First-principles data

Calculations on tetragonal AgZr₂Si [#123] with HISS (remark: without LO-TO splitting) yield a highest-frequency Γ mode without LO–TO splitting of 358 cm^-1.
Calculations on hexagonal W₂TaN₃ [#186] with DFT-PBEsol (remark: without LO-TO splitting) yield a highest-frequency Γ mode without LO–TO splitting of 736 cm^-1.
Calculations on monoclinic ZrSe₂I₂ [#12] ((001) in-plane biaxial strain of +1%) with r2SCAN+D3(BJ) (remark: without LO-TO splitting) yield a highest-frequency Γ mode without LO–TO splitting of 320 cm^-1.
With DFT-PBEsol, we obtain for orthorhombic InHg₂RbSe₄ [#23] (cell parameters taken from CsHg₂InSe₄) (remark: without LO-TO splitting) a highest-frequency Γ mode without LO–TO splitting of 240 cm^-1.
Experimentally, CO2 (alpha-CO2 (cubic), Pa-3) has a highest zone-centre phonon of 2344 cm⁻¹ (film, 65 K, infrared transmission spectroscopy). With DFT-r2SCAN, we obtain for monoclinic CO₂ [#5] (remark: without LO-TO splitting) a highest-frequency Γ mode without LO–TO splitting of 1316 cm^-1.
In the lab, InSe (R3m) shows a highest zone-centre phonon of 225 cm⁻¹ (γ (3R), single crystal, A1 nonpolar mode, Raman scattering). Calculations on γ-InSe [#160] with rev-vdW-DF2 (remark: without LO-TO splitting) yield a highest-frequency Γ mode without LO–TO splitting of 217 cm^-1.
Calculations on tetragonal In₂K₃Br₅ [#139] with CAM-B3LYP (remark: without LO-TO splitting) yield a highest-frequency Γ mode without LO–TO splitting of 135 cm^-1.
Calculations on rhombohedral GaVF₆ [#148] ((0001) in-plane biaxial strain of +1.5%) with SevenNet-l3i5 (machine-learned potential) (remark: without LO-TO splitting) yield a highest-frequency Γ mode without LO–TO splitting of 643 cm^-1.
With DFT-PBEsol, we obtain for trigonal Cs₃F₂Cl [#164] (remark: without LO-TO splitting) a highest-frequency Γ mode without LO–TO splitting of 203 cm^-1.
With DFT-PBEsol, we obtain for PdAg7 [Fm-3m] (remark: without LO-TO splitting) a highest-frequency Γ mode without LO–TO splitting of 188 cm^-1.
Calculations on SrTaP2O8 [C2/m] (-2% biaxial strain in the (001) plane) with DFT-PBEsol (remark: without LO-TO splitting) yield a highest-frequency Γ mode without LO–TO splitting of 1176 cm^-1.
With DFT-PBEsol, we obtain for orthorhombic NbTa₂AsSb₂ [#38] (remark: without LO-TO splitting) a highest-frequency Γ mode without LO–TO splitting of 247 cm^-1.
With PET-OMAD-S (machine-learned potential), we obtain for orthorhombic ZrSi₂C₃ [#44] (uniaxially strained by +1.5% along [010]) (remark: without LO-TO splitting) a highest-frequency Γ mode without LO–TO splitting of 769 cm^-1.
With DFT-r2SCAN, we obtain for rhombohedral ordered CdS₀.₇₅Se₀.₂₅ [#160] (remark: without LO-TO splitting) a highest-frequency Γ mode without LO–TO splitting of 293 cm^-1.
Calculations on orthorhombic IrTiSi₂ [#31] with PET-OMat-S (machine-learned potential) (remark: without LO-TO splitting) yield a highest-frequency Γ mode without LO–TO splitting of 386 cm^-1.
Calculations on fluorite-type NiSi₂ ((111) in-plane biaxial strain of +1.2%) with DFT-HSE06 (remark: without LO-TO splitting) yield a highest-frequency Γ mode without LO–TO splitting of 337 cm^-1.